We ran PBE on lanthanum scandate [P3m1] and found that its formation energy is -3.31 eV per atom.

When LaPdBiSb [P4/nmm] is calculated with PBE, the lowest optical phonon at the zone centre (negative if imaginary) is 21.74 cm⁻¹.

We ran PET-OMat-S (machine-learned potential) on LiIn3 [Pm-3m] and found that its volume is 24.0 Å³ per atom.

We ran HSE06 on a sheet of Sn<sub>4</sub>SSe<sub>7</sub> (remark: doubtful) and found that its electron affinity is 5.21 eV.

We ran r2SCAN on TiV<sub>3</sub>O<sub>8</sub> [P2/m] and found that its lattice constant a is 4.560 Å, its lattice constant b is 2.868 Å, its lattice constant c is 9.146 Å, its density is 4.563 g/cm³, its mean distance to the nearest neighbour is 1.908 Å and its β of the conventional cell is 90.37 °.

When ZrSi<sub>3</sub>O<sub>8</sub> [R3m] is calculated with WC, the calculated smallest direct gap is 4.896 eV.

We ran LDA on Ag<sub>2</sub>CoSnO<sub>4</sub> [C2/m] (nonmagnetic calculation) and found that its density of states within about 0.4 eV of the Fermi level is 0.324 states/eV per atom.

When a sheet of MnP<sub>2</sub>GeS<sub>6</sub> is calculated with PBE, the ionization energy is 5.38 eV.

When 2H-WSSe is calculated with WC, the calculated smallest direct gap is 1.713 eV. Measurements on WSSe (alloy, P63/mmc) find an optical gap of 1.77 eV (1 layer, micro-photoluminescence peak).

We ran PBEsol on MnCoSb<sub>6</sub> [C2/m] and found that its magnetic moment is 0.25 μB per atom.

When a sheet of Ti<sub>2</sub>S<sub>3</sub>Se (uniaxial ε = -1% along the shortest lattice translation) is calculated with LDA, the transverse strain in the plane is 0.331 %.

When zirconium(IV) chloride [P2/c] (+2.4% (010) biaxial strain, out-of-plane dimension fixed) is calculated with PBEsol, the calculated band gap is 3.41 eV.

We ran PBE+D3(BJ) on germanium difluoride [Pnma] ((001) biaxial strain, ε = +0.75%) and found that its energy relative to the unstrained cell is 0.221 meV/atom and its mean in-plane stress, positive in tension is 0.293 GPa.

We ran LDA on Cd2SSe [R3m] and found that its volume is 25.9 Å³ per atom.

We ran PBEsol on Sn<sub>2</sub>GeSe<sub>3</sub> [P-3m1] ((10-10) biaxial strain, ε = +3%) and found that its lattice constant c is 10.42 Å, its density is 5.965 g/cm³, its mean distance to the nearest neighbour is 2.895 Å, its shortest distance from Ge to its first shell of neighbours is 2.818 Å, its longest distance from Ge to its first shell of neighbours is 2.862 Å and its strain normal to the (10-10) plane is -2.982 %.

We ran WC on Ga2AlPAs2 [C2] and found that its electron effective mass is 0.10 electron masses.